Compound & Space group & Case & Functional & Remark & Result & expt. \\
\hline
ilmenite NiTiO$_{3}$ & R$\bar{3}$, no. 148 & - & mTASK & - & computed largest E$_{g}$ near the Fermi energy 2.627 eV; computed ε(lowest unoccupied) − ε(highest occupied) 2.627 eV & - \\
monoclinic titanium gallium fluoride TiGa$_{2}$F$_{8}$ & C2/m, no. 12 & substitutional Pb on the Ga site, substituted fraction x = 1/6 & DSH & doubtful & computed largest E$_{g}$ near the Fermi energy 3.002 eV & - \\
MgAl$_{2}$O$_{4}$ spinel & Fd$\bar{3}$m, no. 227 & - & r2SCANh & - & computed largest E$_{g}$ near the Fermi energy 7.080 eV; computed ε(lowest unoccupied) − ε(highest occupied) 7.080 eV & - \\
triclinic manganese bismuth vanadium oxide MnBiVO$_{5}$ & P1, no. 1 & - & DD-r2SCANH & - & computed largest E$_{g}$ near the Fermi energy 3.747 eV; computed ε(lowest unoccupied) − ε(highest occupied) 3.747 eV; highest spin magnetic moment among all atomic sites 4.397 μB & MnBiVO5 (P-1): band gap = 1.8 eV (powder, diffuse reflectance) \\
monoclinic InGa$_{4}$AsSb$_{4}$ & Cm, no. 8 & neutral As-on-Ga antisite defect (site 4 of 4), calculated in a cell of 30 atoms & N12 & doubtful: the k-points may have missed a band edge, or a crossing of bands & computed largest E$_{g}$ near the Fermi energy 0.370 eV; computed ε(lowest unoccupied) − ε(highest occupied) 0.370 eV & - \\
tolovkite (IrSbS) & P213 & Br substituting for S, 1 in 8 & LDA & doubtful & computed largest E$_{g}$ near the Fermi energy 1.033 eV & - \\
palmierite-type Ba3Nb2O8 & R-3m & - & r2SCAN & - & computed largest E$_{g}$ near the Fermi energy 5.319 eV; computed ε(lowest unoccupied) − ε(highest occupied) 5.319 eV & - \\
monoclinic Sn$_{3}$PtS$_{5}$Se$_{3}$ & Pm, no. 6 & - & HSE06+D3(BJ) & - & computed largest E$_{g}$ near the Fermi energy 1.284 eV; computed ε(lowest unoccupied) − ε(highest occupied) 1.284 eV & - \\
chalcopyrite CuGaSe2 & I-42d & Bi substituting for Se, 1 in 16 & HSE06 & - & computed largest E$_{g}$ near the Fermi energy 0.603 eV; computed ε(lowest unoccupied) − ε(highest occupied) 0.000 eV & undoped CuGaSe2 (chalcopyrite, I-42d): band gap = 1.68 eV (300 K) \\
cubic rhodium fluoride RhF$_{3}$ & Fd$\bar{3}$m, no. 227 & - & HSE06 & - & computed largest E$_{g}$ near the Fermi energy 3.089 eV; computed ε(lowest unoccupied) − ε(highest occupied) 3.089 eV & - \\
tetragonal GeSi$_{7}$ & P$\bar{4}$m2, no. 115 & neutral Ge-on-Si antisite defect (site 1 of 4), calculated in a cell of 64 atoms & PBEsol & - & computed largest E$_{g}$ near the Fermi energy 0.405 eV; computed ε(lowest unoccupied) − ε(highest occupied) 0.405 eV & - \\
tetragonal radium zirconium oxide Ra$_{2}$ZrO$_{4}$ & I4/mmm, no. 139 & neutral Ra monovacancy, calculated in a cell of 35 atoms & HSE06 & - & computed largest E$_{g}$ near the Fermi energy 3.908 eV; computed ε(lowest unoccupied) − ε(highest occupied) 0.261 eV; total spin magnetic moment of the cell 2 μB; highest spin magnetic moment among all atomic sites 0.385 μB & - \\